TiNiCuSn (space group F-43m) by r²SCAN → B_0 155 GPa
Cu₂Ce₈PbO₂₀ (space group I4₁/a, no. 88) by r²SCAN (remark: the magnetic order is undecided) → maximum magnetic moment on an individual atom 0.58 Bohr magnetons, net magnetization 0.00 T, magnetic energy difference ΔE = E_other − E_FM (lowest-energy other order) 0.0 meV per magnetic atom
Nb₃BiNa₁₁KO₁₆ (space group Cm, no. 8), (010)-oriented surface by r²SCAN → surface formation energy 0.90 J/m^2
C40 tantalum digermanide by r²SCAN → volume per atom 16.0 A^3/atom [experimental value: volume = 15.79 Å³/atom (diffraction)]
Te24O49 (space group P1) by r2SCAN+rVV10 → volume per atom 15.0 A^3/atom
LiCs₂SiSe (space group P4̄2m, no. 111), (001)-oriented surface by band alignment in G0W0 (on r2SCAN's bands) → quasiparticle ionisation energy (IE) from G_0W_0 2.27 eV, one-shot GW electron affinity at the most stable facet -0.27 eV
hexagonal SrNiO3 (space group P63/mmc) by r2SCAN+U → elongation of the Wulff shape 2.45, flatness of the equilibrium crystal habit 1, area fraction of the dominant facet family in the Wulff shape 71 %, weighted surface energy γ̄ (Wulff shape) 0.93 J/m^2, energy of formation of a 5 nm nanocrystal -1.755 eV/atom, sphericity of the Wulff shape 0.84
WTa₂Ti₃O₁₄ (space group P2₁/m, no. 11) by HSE06 → computed band gap 2.51 eV
β-Zn₂BaAs₂ (space group I4/mmm, no. 139), (103)-oriented surface by r2SCAN+rVV10 → surface formation energy 0.62 J/m^2
silicon diselenide (space group I4̄2d, no. 122) by r2SCAN+rVV10 → modulus of rigidity 18 GPa, Young's modulus 45 GPa
rhombohedral BTO (space group R3m, no. 160), (112̄0)-oriented surface by r²SCAN → surface formation energy 1.16 J/m^2
RuSn₇Zr₂₄O₆₄ (space group Cm, no. 8) by r²SCAN → ΔE_f -3.19 eV/atom
Pd₆Ac₂Si (space group P3̄m1, no. 164) by r²SCAN → ΔE_f -0.81 eV/atom
AlZn₂NaO₄ (space group Pmn2₁, no. 31) by r²SCAN → crystallographic density D_x 4.26 g/cm³, E_compound − E_competing phases 19 meV per atom, cohesive energy (E_coh) 4.57 eV/atom
β-tin tungstate by r²SCAN → weighted surface energy γ̄ (Wulff shape) 0.27 J/m^2, flatness of the equilibrium crystal habit 1, elongation of the Wulff shape 1, sphericity of the Wulff shape 0.95, energy of formation of a 5 nm nanocrystal -1.961 eV/atom
Al₂CuAgO₄ (space group R3̄m, no. 166) by r2SCAN+rVV10 → volume per atom 10.4 A^3/atom
K2LiLuH6 (space group Fm-3m) by an estimate of Ce³⁺'s light (PBEsol ΔSCF and a learned potential's force constants) (remark: in a strongly distorted host) → estimated Stokes shift for trivalent cerium 0.42 eV, predicted full width at half maximum of each of the two Ce³⁺ emission sub-bands at room temperature 379 meV
BiLaO₂I₂ (space group P4mm, no. 99) by the RPA on parting layers (on PBEsol's orbitals, with r2SCAN+D4's spacing and relaxation) → RPA exfoliation energy 12.3 meV Å⁻²
Bi₂SnHg (space group Pmmn, no. 59), neutral Hg vacancy defect (v_Hg) by r2SCAN+rVV10 → change in net magnetic moment per vacancy 0.00 Bohr magnetons
Rh₂Y (space group P6₃/mmc, no. 194), (101̄3)-oriented surface by r²SCAN → surface formation energy 1.90 J/m^2
ordered GeSe₀.₇₅S₀.₂₅ (space group Pmn2₁, no. 31) by HSE06 → computed direct gap E_g^dir 1.19 eV
Be₂CaSb₂ (space group P3̄m1, no. 164) by r2SCAN+rVV10 → computed band gap 0.48 eV
GaFe₂B (space group P6̄m2, no. 187) by r²SCAN → B_0 151 GPa
MoS4 (space group I4/mcm) by r2SCAN+rVV10 → net magnetization 0.00 μ_B/atom
HfMgN₂ (space group I4₁/amd, no. 141) by r²SCAN → ε_∞ (r2SCAN) 7.45
HfGeSi (space group Cmcm, no. 63), (151)-oriented surface by r²SCAN → surface formation energy 1.43 J/m^2
zinc metagermanate (space group C2/c, no. 15) by a hybrid's calculation of manganese's light (HSE06 ΔSCF on r2SCAN+U's structure, scaled to measurement) → Mn²⁺ photoluminescence (PL) energy 1.88 eV
Nb₃TlO₈ (space group C2/m, no. 12) by r2SCAN+rVV10 → net magnetization 0.00 μ_B/atom
osmium trichloride (space group P6₃/mcm, no. 193) by r2SCAN+rVV10 → modulus of rigidity 11 GPa, Young's modulus 29 GPa
TcMoW₂TaO₁₅ (space group P2₁, no. 4) by r²SCAN → ΔE_f -2.18 eV/atom
LiMg4Cd2AlTe8 (space group I-4m2), Sb on Te's site by the study of a defect (r2SCAN+rVV10, along one configuration coordinate) → room-temperature linewidth of the acceptor emission band 0.33 eV, Huang-Rhys factor of the defect 13.8
TiHfHSe (space group P4/nmm, no. 129) by r2SCAN+rVV10 → ΔE_f -0.84 eV/atom